{"compound": "CoNi3", "space_group": "I4/mmm", "method": "PBEsol", "magnetic moment per atom [μ_B/atom]": 0.9, "lab value": "Co0.25Ni0.75 (alloy, Fm-3m): saturation moment per atom 0.89 μB"}
{"compound": "AsCu3", "space_group": "Pm-3m", "method": "PBEsol", "atomic volume [Å³/atom]": 13, "lab value": "AsCu3 (P-3c1): volume 13.48 Å³/atom (diffraction)"}
{"compound": "TaS2", "space_group": "Fmm2", "system": "started as Cmm2", "method": "optB88-vdW", "atomic volume [Å³/atom]": 20, "lab value": "TaS2 (P63/mmc): volume 19.18 Å³/atom (diffraction)"}
{"compound": "MgCdZn2Se2S2", "space_group": "Cm", "method": "HISS+SOC", "atomic volume [Å³/atom]": 23}
{"compound": "K2VCl3F", "space_group": "Immm", "system": "moments aligned ferromagnetically", "method": "HSE12s", "computed energy gap [eV]": 4.2}
{"compound": "CoNiAl2", "space_group": "P4/mmm", "method": "PBEsol", "formation energy per atom [eV atom⁻¹]": -0.6}
{"compound": "C10H14MgN4O8", "space_group": "P-1", "system": "+1.5% biaxial strain in the (001) plane", "method": "HSE06+D3", "unit-cell edge length a [Å]": 5.335, "b [Å]": 7.396, "c [Å]": 9.407, "density ρ [g/cm^3]": 1.632, "average nearest-neighbor distance ⟨dNN⟩ [Å]": 1.140, "min. H–1NN distance [Å]": 0.973}
{"compound": "Cd3BeSeTe3", "space_group": "P3m1", "method": "MVS", "hole conductivity effective mass (directional harmonic mean) [m_0]": 0.449}
{"compound": "LiCu2InTiSe4", "space_group": "P-42m", "method": "HSE06", "computed energy gap [eV]": 2.1}
{"compound": "Zr2VSSe5", "space_group": "P3m1", "method": "r2SCAN+D3(BJ)", "atomic volume [Å³/atom]": 23}
{"compound": "ZnTiH6", "space_group": "Fm-3m", "method": "r2SCAN", "remark": "doubtful", "hole conductivity effective mass (directional harmonic mean) [m_0]": 0.373}
{"compound": "CoAg", "space_group": "P3m1", "method": "EAM (force field)", "atomic volume [Å³/atom]": 14}